Simulation summary

Compound & Space group & Case & Method & Remark & Result & expt. \\
\hline
GeSc$_2$SeTe$_3$ & No. 160 & - & r2SCAN+rVV10 & - & DOS within ~0.2 eV of E$_F$ 0.107 states/eV per atom & - \\
RuO2 & P42/mnm & - & MACE-MPA-0 (machine-learned potential) & - & atomic volume 11.0 Å^3/atom & volume 10.45 Å³/atom (diffraction) \\
Pt2Cu3 & C2/m & - & r2SCAN meta-GGA & - & electron-phonon coupling parameter 0.160; electronic MFP λ$_e$ (T = 300 K) 18.84 nm & - \\
AlB2-type HfB$_2$ & No. 191 & - & TPSS & - & DOS within ~0.4 eV of E$_F$ 0.094 states/eV per atom & - \\
Sb$_2$Se & No. 129 & - & SCAN+rVV10 & - & DOS within ~0.2 eV of E$_F$ 0.440 states/eV per atom & - \\
Rb$_2$Pd$_3$Se$_4$ & No. 69 & lattice parameters set to Cs$_2$Pd$_3$Se$_4$ values & r2SCAN meta-GGA & - & lowest zone-centre optic mode frequency (negative when imaginary) 37.91 1/cm & - \\
CaZn$_2$ & No. 74 & - & MACE-MPA-0 (machine-learned potential) & - & atomic volume 21.2 Å^3/atom & - \\
TiNbGa$_2$As$_2$ & No. 99 & - & HSE06 hybrid DFT & - & atomic volume 16.8 Å^3/atom & - \\
HfZr$_5$Rh$_4$Cu$_2$ & No. 107 & under biaxial strain of +4.5% in the (110) plane & PET-OMat-S (machine-learned potential) & - & strain energy 2.182 meV atom⁻¹; mean in-plane stress σ$_∥$ (positive = tensile) 1.919 GPa & - \\
Pb3CdSTe3 & R3m & - & PET-MAD-S 1.6 (machine-learned potential) & without LO-TO splitting & highest-frequency Γ mode without LO–TO splitting 193 1/cm & - \\
In$_4$Al$_2$NSbAs$_4$ & No. 6 & uniaxially strained by +0.5% along [100] & r2SCAN meta-GGA & - & lattice parameter a 7.230 angstrom; lattice parameter b 4.092 angstrom; c 10.17 angstrom; ρ 5.235 g/cc; mean nearest-neighbor separation 2.427 angstrom; minimum first-shell coordination distance d$_{min}$ of N 2.179 angstrom & - \\
V$_2$Pt$_3$ & No. 139 & - & r2SCAN meta-GGA & - & DOS within ~0.2 eV of E$_F$ 0.648 states/eV per atom & - \\